Calculations on CdZn3Te4 (space group P-4m2) with Stillinger-Weber (force field) yield a V/N of 29.7 A^3/atom.

Calculations on Al3PAs2 (space group P63mc) (-2% uniaxial strain along [1-100]) with r2SCAN meta-GGA yield a V/N of 21.8 A^3/atom.

Calculations on TlGa2Al3As6 (space group P3m1) with HSE06 hybrid DFT yield a V/N of 23.9 A^3/atom.

With HSEsol, we obtain for Sr2InSi (space group Amm2) a V/N of 31.1 A^3/atom.

Calculations on Pb4Mg3Se2Te5 (space group R3m) with r2SCAN meta-GGA yield a V/N of 38.2 A^3/atom.

With r2SCAN meta-GGA, we obtain for MgZrZn (space group P4/nmm) a V/N of 19.5 A^3/atom.

With r2SCAN meta-GGA, we obtain for Si3GeSn2 (space group P3m1) a V/N of 25.2 A^3/atom.

With MACE-MPA-0 (machine-learned potential), we obtain for Ti8NbVCo2 (space group I4/mmm) a V/N of 15.4 A^3/atom.

With r2SCAN meta-GGA, we obtain for zinc-blende GaN (space group F-43m) (at 6 GPa) a V/N of 11.1 A^3/atom. Experimentally, GaN (P63mc) at ambient pressure has a volume of 11.52 Å³/atom (diffraction).

Calculations on Ir2Cu2Pd (space group R-3m) with mBEEF yield a V/N of 13.1 A^3/atom.

Calculations on MoInOCl4 (space group C2) with r²SCAN+rVV10 yield a V/N of 23.4 A^3/atom.

With r2SCAN meta-GGA, we obtain for dimagnesium silicate (space group Fd-3m) (ε_[111] = -1.5%, uniaxial) a V/N of 9.2 A^3/atom. Experimentally, unstrained Mg2SiO4 (Fd-3m) has a volume of 9.36 Å³/atom (diffraction).

Calculations on NbRuIrCo (space group Pmmm) ((001)-plane biaxial strain: -0.8%) with DFT (PBEsol) yield a V/N of 13.4 A^3/atom.

With r2SCAN meta-GGA, we obtain for ZrPd2Ag (space group I4/mmm) a V/N of 16.7 A^3/atom.

With r2SCAN meta-GGA, we obtain for Al4NAs3 (space group Amm2) a V/N of 19.2 A^3/atom.

Calculations on β-diarsenic tritelluride (space group R-3m) ((0001)-plane biaxial strain: -0.8%) with rVV10 yield a V/N of 29.3 A^3/atom. In the lab, unstrained As2Te3 (C2/m) shows a volume of 28.25 Å³/atom (diffraction).

Calculations on Mg2AlNO2 (space group Cmc2_1) with r2SCAN meta-GGA yield a V/N of 11.4 A^3/atom.

Calculations on Co2RhNi3Mg6 (space group Immm) with TM yield a V/N of 13.6 A^3/atom.

With HSE06 hybrid DFT, we obtain for SrNiRuSi2 (space group F222) a V/N of 17.3 A^3/atom.

Calculations on HfZrLiAg (space group P4mm) with r2SCAN meta-GGA yield a V/N of 19.9 A^3/atom.

With DFT (PBEsol), we obtain for In2Ga2PAs3 (space group R3m) a V/N of 24.7 A^3/atom.

Calculations on ZrCuIn (space group P6_3/mmc) with MS0 yield a V/N of 18.1 A^3/atom.

Calculations on Zr6Ta3Ir2Rh (space group Cmmm) ((100)-plane biaxial strain: +2.25%) with PET-OMAD-S (machine-learned potential) yield a V/N of 18.8 A^3/atom.

Calculations on Mn6N (space group P-31m) with DFT-LDA yield a V/N of 9.5 A^3/atom.

Calculations on MgGeP2 (space group P-4m2) (-1.5% uniaxial strain along [100]) with DFT (PBEsol) yield a V/N of 21.6 A^3/atom.

Calculations on K2SiCl6 (space group Fm-3m) with MS2 yield a V/N of 25.3 A^3/atom.

With GFN1-xTB (tight binding), we obtain for GeSn6C (space group P3m1) ((0001)-plane biaxial strain: +1.2%) a V/N of 27.0 A^3/atom.

With M06-SX, we obtain for SiGe (space group Fmmm) (at a pressure of 2 GPa) a V/N of 21.7 A^3/atom.

Calculations on BaSrCa2Zn (space group P4/mmm) with PET-OMat-S (machine-learned potential) yield a V/N of 44.6 A^3/atom.

Calculations on TaRuNiCu (space group I-4m2) with r²SCAN+rVV10 yield a V/N of 13.2 A^3/atom.

With DFT (PBEsol), we obtain for Li2NaInCl6 (space group R3) ((10-10)-plane biaxial strain: -0.8%) a V/N of 21.5 A^3/atom.

With r²SCAN+rVV10, we obtain for Fe7Al2 (space group P-3m1) (at a pressure of 9 GPa) a V/N of 11.4 A^3/atom.